Simulation summary

## rhombohedral ZrNiO₃ [R3̄, no. 148]
SCAN results
remark: doubtful: it includes the strain energy of another functional's geometry
E_f: -2.72 eV per atom

## rhombohedral ordered Sc₀.₂₅Al₀.₇₅N [R3m, no. 160], (112̄0)-plane biaxial strain: -2.25%
r2SCAN results
directionally averaged hole effective mass (harmonic mean): 1.083 m0
total energy per atom referenced to zero strain: 14.83 meV atom⁻¹
mean in-plane stress (negative in compression): -9.089 GPa

## monoclinic InSbF₆ [C2/m, no. 12], -1.5% uniaxial deformation along [100]
B3LYP results
theoretical energy band gap: 4.56 eV

## Bi2Te3O10 [C2/c], -0.75% biaxial strain in the (001) plane
PBEsol results
CBM effective mass: 2.72 m0

## tetragonal Pd₆TiSc [P4/mmm, no. 123], (001)-plane biaxial strain: +1%
r2SCAN results
a-axis length: 3.977 Å
c-axis lattice parameter: 7.776 Å
ρ: 9.873 g cm⁻³
average nearest-neighbor distance ⟨dNN⟩: 2.755 Å
minimum first-shell distance around Ti: 2.735 Å
d_max from Ti to its first coordination shell: 2.812 Å

## Au2SiTe3 [Cm]
WC results
remark: doubtful: it includes the strain energy of another functional's geometry
E_f: 0.22 eV per atom

## orthorhombic C₃H₇NO₂Se [P2₁2₁2₁, no. 19], in the C₃H₇NO₂S lattice
HSE12s results
remark: doubtful
directionally averaged hole effective mass (harmonic mean): 5.996 m0

## triclinic C₆H₈B₂O₄ [P1̄, no. 2], (010)-plane biaxial strain: -1.2%
r2SCAN+D3(BJ) results
mean atomic volume: 8.6 Å³ per atom
measured: unstrained C6H8B2O4 (P-1): volume = 9.30 Å³/atom (293 K, diffraction)

## rhombohedral Al₅N₄As [R3̄m, no. 166]
PBEsol results
theoretical energy band gap: 0.00 eV

## orthorhombic WNbTa₆C₄N₄ [Fmm2, no. 42], -1% uniaxial deformation along [010]
PET-OMat-S (machine-learned potential) results
total energy per atom referenced to zero strain: 1.745 meV atom⁻¹
uniaxial tensile stress (negative in compression): -5.097 GPa

## tetragonal In₂ZnNb₃ [P4/mmm, no. 123]
r2SCAN+rVV10 results
DOS near EF (about ±0.2 eV): 0.400 states/eV per atom

## tetragonal ordered Mg₀.₂Cd₀.₈O [I4/m, no. 87], -2% uniaxial deformation along [100]
PBEsol results
mean atomic volume: 12.3 Å³ per atom

## TiMn5Ge2 [P-4m2], at 12 GPa
PBEsol+SOC results
total magnetic moment per atom: 0.23 μB per atom

## trigonal ordered Sn₁.₂₅Ge₀.₇₅Pb [P3m1, no. 156]
PBEsol results
mean atomic volume: 33.4 Å³ per atom

## monoclinic La₂SiO₅ [C2/c, no. 15], (001)-plane biaxial strain: -3%
r2SCAN+SOC results
mean atomic volume: 15.5 Å³ per atom

## orthorhombic MgAsP [C222, no. 21]
DSH results
absorption edge at α = 10 μm⁻¹: 2.752 eV
optical reflectivity at a wavelength of 589 nm: 29.61 %
index of refraction at 589 nm: 3.387
optical extinction coefficient at a wavelength of 589 nm: 0.056
index of refraction at 193 nm: 1.912
optical extinction coefficient at a wavelength of 193 nm: 2.416

## ZnMgSe2 [P1]
r2SCAN0 results
theoretical energy band gap: 3.87 eV

## rhombohedral Pd₄CaO₈ [R3̄m, no. 166], (0001)-plane biaxial strain: -3%
BEEF-vdW results
mean atomic volume: 14.3 Å³ per atom

## trigonal Cd₂BaP₂ [P3̄m1, no. 164], (112̄0)-plane biaxial strain: -3%
HSE06@PBE results
theoretical energy band gap: 1.31 eV
measured: unstrained Cd2BaP2 (P-3m1): band gap = 1.46 eV (powder, photoluminescence)

## tetragonal Bi₂Ba₄Se [I4/mmm, no. 139]
HSE06 results
ρ: 5.265 g cm⁻³
average nearest-neighbor distance ⟨dNN⟩: 3.226 Å
a-axis length: 5.980 Å
c-axis lattice parameter: 18.45 Å
average nearest-neighbor distance at the 5-coordinate Se site: 3.059 Å

## monoclinic InBi₂SbTe₆ [Pm, no. 6]
r2SCAN+SOC results
remark: doubtful: the gap is so narrow that the bands may be crossed or inverted
theoretical Eg (direct): 0.316 eV

## NiAg3Cu4 [P2/m]
EAM (force field) results
shear modulus (VRH average): 25.32 GPa
modulus of elasticity (Hill average): 70.82 GPa
Hill-averaged Poisson ratio: 0.398
longitudinal sound velocity vl (polycrystalline): 4.008 km/s
S-wave velocity of the polycrystalline material: 1.647 km/s
θD from the mean sound velocity: 229.4 K

## monoclinic Ba₂SiO₄ [P2₁/m, no. 11], (100)-plane biaxial strain: -2.4%
r2SCAN50 results
theoretical energy band gap: 9.31 eV

## hexagonal Mg₆FeGe₂ [P6̄2m, no. 189], (112̄0)-plane biaxial strain: -1.5%
BEEF-vdW results
total magnetic moment per atom: 0.18 μB per atom